tetragonal ordered Sn0.1Si0.4Ge0.5 (space group I-4, no. 82), H_i^{0}, 40-atom supercell | GFN1-xTB (tight binding) | calculated width of the largest electronic gap close to EF: 0.469 eV | calculated gap between the highest occupied and lowest unoccupied levels: 0.000 eV
orthorhombic ordered Sn0.5Si0.5O2 (space group C222_1, no. 20), H_i^{0}, 24-atom supercell | DFT-r2SCAN | calculated width of the largest electronic gap close to EF: 2.859 eV | calculated gap between the highest occupied and lowest unoccupied levels: 0.000 eV
tetragonal Na2MgS2 (space group P-4m2, no. 115) | DFT-PBEsol | static k value: 6.8
orthorhombic NiSi (space group Pnma, no. 62) | DFT-PBE | density of states within about 0.4 eV of the Fermi energy: 0.287 states/eV per atom
(100)-oriented tetragonal CaPd2As2 surface (space group I4/mmm, no. 139), 8.6-Å-thick slab | DFT (LDA) | density of states within about 0.2 eV of the Fermi energy: 0.369 states/eV per atom
AuCu3-type LaBi3 | DFT (LDA) | volume per atom: 29.3 Å3/atom
BiSbSe2Te (space group R3m) | SevenNet-0+D3(BJ) (machine-learned potential) | volume per atom: 28.9 Å3/atom
rhombohedral Zn2PI (space group R3m, no. 160), free-standing 2D crystal, number of layers: 3 | HSE06@PBE (remark: doubtful) | VBM depth below vacuum: 5.00 eV
rhombohedral MoSn3S8 (space group R-3m, no. 166) | DFT (LDA) | density of states within about 0.4 eV of the Fermi energy: 0.487 states/eV per atom
WSeTe, sheet | HSEsol (remark: doubtful) | VBM depth below vacuum: 4.96 eV
(110)-oriented fcc Co surface, 8.6-Å-thick slab | DFT-PBEsol | surface energy: 2.86 J m-2; vs lab value: Co (Fm-3m): mean surface energy 1.95 J/m² (solid at melting point)
NiCuAl (space group Imm2), (110) surface, 10.5 Å film | DFT-PBE | workfunction: 4.77 eV
(100)-oriented FeB-type TiSi surface, 12.9-Å-thick slab | vdW-DF-C09 | workfunction: 2.77 eV
cubic CoZrF6, Sc_Zr, site fraction 1/4 | DFT-r2SCAN | spin polarization near EF: -100 % | net spin magnetic moment per cell: 13 μB | largest on-site spin moment: 2.812 μB
(100)-oriented orthorhombic Cd3SeS2 surface (space group Imm2, no. 44), 4.2-Å-thick slab | r²SCAN+D3(BJ) | CBM depth below vacuum: 3.72 eV
(001)-oriented rocksalt CaSe surface (space group Fm-3m, no. 225), 11.8-Å-thick slab | PBE+D3 | VBM depth below vacuum: 4.91 eV
trigonal ordered InP0.5Sb0.5 (space group P3m1, no. 156), Sb_In^{0} (next to 1 P and 3 Sb), 36-atom supercell | SCAN | calculated gap between the highest occupied and lowest unoccupied levels: 0.000 eV
layered hexagonal AlN, N_i^{0}, 48-atom cell, Al-rich growth conditions | revPBE (remark: doubtful: it includes the strain energy of another functional's geometry) | E_form: 7.49 eV
cubic Li4Mg8GaAg3 (space group Pm-3m, no. 221) | DFT-PBE | density of states within about 0.4 eV of the Fermi energy: 0.321 states/eV per atom | mixing energy relative to LiMg2Ag and LiMg2Ga in the Fm-3m structure: -11.84 meV/atom
Hf4C3N (space group R-3m), O substituting for C (site 2 of 2), 1 in 12 | DFT-PBE | density of states within about 0.4 eV of the Fermi energy: 0.192 states/eV per atom
(100)-oriented orthorhombic ordered Hf0.75Zr0.25N surface (space group Imm2, no. 44), 4.7-Å-thick slab | DFT (LDA) | surface energy: 3.07 J m-2
(010)-oriented orthorhombic TaFeP surface (space group Pnma, no. 62), 7.1-Å-thick slab | DFT (LDA) (remark: doubtful) | avg. NN distance rNN: 2.297 Å | film thickness t from the outermost nuclear positions: 5.546 Å | min. internuclear distance: 2.153 Å
Nb2AsP (space group Imm2) | DFT-PBE (remark: doubtful: it includes the strain energy of another functional's geometry) | E_form: -0.83 eV atom⁻¹
L10 FeNi | vdW-DF-cx | density of states within about 0.4 eV of the Fermi energy: 0.797 states/eV per atom | spin polarization near EF: -27.84 % | largest on-site spin moment: 2.567 μB; vs lab value: FeNi (alloy, Fm-3m): ordered moment 2.6 μB (for Fe, neutron diffuse scattering)
(11-20)-oriented rhombohedral Li3InGa surface (space group R3m, no. 160), 6.8-Å-thick slab | DFT-PBEsol | surface energy: 0.79 J m-2
NiTeSe (space group P3m1), (11-20) surface, 9.3 Å film | DFT-PBE | workfunction: 4.75 eV
(10-10)-oriented trigonal KTlCl2 surface (space group P-3m1, no. 164), 7.5-Å-thick slab | HSE06@PBE | calculated band gap: 4.64 eV
LaGa2, (11-20)-oriented film, approximately 8 Å thick, with Ge on the outermost Ga sites | DFT-PBEsol | workfunction: 3.88 eV
(100)-oriented orthorhombic Ga3AsSb2 surface (space group Imm2, no. 44), 8.6-Å-thick slab | DFT-PBE | surface energy: 0.46 J m-2
monoclinic Li4Co3OF8 (space group Cm, no. 8), V_F^{0} (site 6 of 8), 48-atom supercell | PBEsol+U | net spin magnetic moment per cell: 26 μB | largest on-site spin moment: 2.719 μB
(110)-oriented AlAs surface, 18.1-Å-thick slab | DFT-r2SCAN (remark: doubtful: it includes the strain energy of another functional's geometry) | surface energy: 0.87 J m-2
rhombohedral Ni3S2 (space group R32, no. 155) | PET-OMat-S (machine-learned potential) | volume per atom: 13.4 Å3/atom; vs lab value: volume 13.60 Å³/atom (diffraction)